{"formula": "AlInZr4", "sg": "P-6m2", "xc": "SOGGA11", "density of states within about 0.2 eV of the Fermi level [states/eV per atom]": 1.043}
{"formula": "As2GeTe4", "sg": "R-3m", "case": "ε_biax = +2.4% in the (0001) plane", "xc": "rVV10", "remark": "without LO-TO splitting", "highest zone-center phonon [cm⁻¹]": 169}
{"formula": "InO3Sc", "sg": "R32", "xc": "DFT (LDA)", "electron effective mass [electron masses]": 0.35}
{"formula": "MoW3", "sg": "Immm", "case": "+2% biaxial strain in (010), no Poisson relaxation", "xc": "DFT-PBEsol", "density of states within about 0.2 eV of the Fermi level [states/eV per atom]": 0.500, "mean Fermi velocity [10⁵ m/s]": 7.038, "energy relative to the unstrained cell [meV/atom]": 26.37, "mean in-plane stress, positive in tension [GPa]": 12.93}
{"formula": "CuBC4N4", "sg": "P-43m", "xc": "PBEsol+DMFT", "largest lasting moment of a d shell in the paramagnet [μB]": 0.003, "largest instantaneous moment of a d shell [μB]": 0.348}
{"formula": "CuSnTe2", "sg": "R-3m", "xc": "DFT-PBEsol", "remark": "without LO-TO splitting", "highest zone-center phonon [cm⁻¹]": 142}
{"formula": "Al5As3P2", "sg": "Imm2", "xc": "DFT-r2SCAN", "volume [Å³ per atom]": 21.9}
{"formula": "BaSr4Mg", "sg": "P4/mmm", "xc": "MACE-MPA-0 (machine-learned potential)", "highest zone-centre vibration of the computed cell [cm⁻¹]": 151.1}
{"formula": "As2CNV4", "sg": "P-3m1", "xc": "DFT-r2SCAN", "volume [Å³ per atom]": 11.7}
{"formula": "γ-GeSe4Sr2", "case": "ε_biax = -1.5% in the (001) plane", "experiment": "unstrained GeSe4Sr2 (Ama2): band gap 2.0 eV (optical)", "xc": "DFT-HSE06", "calculated band gap [eV]": 2.65}
{"formula": "Y2LuF3Br6", "sg": "C2/m", "xc": "HSE06+D3(BJ)", "remark": "doubtful", "hole mass (harmonic mean over directions) [m_e]": 1.276}
{"formula": "Co2Fe6NiPd3", "sg": "C2/m", "xc": "DFT-PBEsol", "energy of mixing from Fe2NiPd and Fe2CoPd in the Cmmm structure [meV/atom]": 1.911, "Poisson's ratio (Hill average)": 0.324, "longitudinal speed of sound in a polycrystal [km/s]": 5.782, "transverse speed of sound in a polycrystal [km/s]": 2.953, "elastic Debye temperature [K]": 429.4}